With MACE-MPA-0 (machine-learned potential), we obtain for FeCoNi (I4mm) a bulk modulus K of 173 GPa. As measured, FeCoNi (alloy, Fm-3m) has a bulk modulus of 177 GPa (from single-crystal sound velocities).
With PBE+D3(BJ), we obtain for ReSSe (#164) a bulk modulus K of 54 GPa.
Calculations on PtIrAgCu (#156) with MACE-MPA-0 (machine-learned potential) yield a bulk modulus K of 173 GPa.
With SevenNet-l3i5+D3(BJ) (machine-learned potential), we obtain for ordered Ga₀.₅Al₀.₅BN₂ (#38) a bulk modulus K of 257 GPa.
With GGA-PBEsol, we obtain for cadmium dichloride (#58) (using the CaCl₂ cell parameters) a bulk modulus K of 20 GPa.
With MACE-MPA-0 (machine-learned potential), we obtain for Rb2TeCl6 (Fm-3m) a bulk modulus K of 8 GPa.
With PET-OMat-S (machine-learned potential), we obtain for Hf₃TaTi₄Si₈ (#6) a bulk modulus K of 153 GPa.
Calculations on tantalum(IV) selenide (#205) with PBE+D3(BJ) yield a bulk modulus K of 114 GPa. Measurements on TaSe2 (phase not stated) find a bulk modulus of 44 GPa.